Within GW (G0W0 from PBE), orthorhombic ordered W<sub>0.5</sub>Mo<sub>0.5</sub>O<sub>3</sub> in Pmm2, orthorhombic (+1.5% [001] uniaxial strain) is found to have a calculated band gap of 0.9 eV. Within PBEsol, trigonal GaAl<sub>2</sub>Bi<sub>3</sub> in P3m1, trigonal (constrained to the GaAl<sub>2</sub>Sb<sub>3</sub> lattice) is found to have a calculated band gap of 0.0 eV. trigonal ordered PbSe<sub>0.5</sub>Te<sub>0.5</sub> in P3m1, trigonal was studied in HSE06, where its calculated band gap equals 1.5 eV. Measurements on PbSe0.5Te0.5 (alloy, Fm-3m) find a band gap of 0.3 eV (300 K, optical gap). GaAlN2 in Cm (+2% biaxial strain in the (001) plane, other dimensions held) was studied in PBE, where its calculated band gap equals 2.5 eV. Within HSE06, hexagonal ordered GaTe<sub>0.5</sub>Se<sub>0.5</sub> in P-6m2, hexagonal (pressure: 4 GPa) is found to have a calculated band gap of 0.8 eV. As measured, GaTe0.5Se0.5 (alloy, monoclinic, C2/m) has a band gap of 1.8 eV (nanostructure, photoluminescence). Within PBE0@PBE, orthorhombic HfO<sub>2</sub> in Pca2<sub>1</sub>, orthorhombic is found to have a calculated band gap of 7.0 eV. As measured, HfO2 (phase not stated) has a band gap of 5.8 eV (approximate). rhombohedral InGaZnO<sub>4</sub> in R3m, rhombohedral was studied in PBE+D3(BJ), where its calculated band gap equals 1.1 eV. When InGaZnO4 (phase not stated) is measured, the band gap is 3.4 eV. Within PBEsol, TiIrSi2 in P21/m (+2.25% uniaxial strain along [001], other dimensions held) is found to have a calculated band gap of 0.0 eV.